RbCrUO6 (P21/c): theory against experiment

Volume
- calculated, r2SCAN+U: 16.32 Å³/atom
- measured: 16.04 Å³/atom (293 K, diffraction)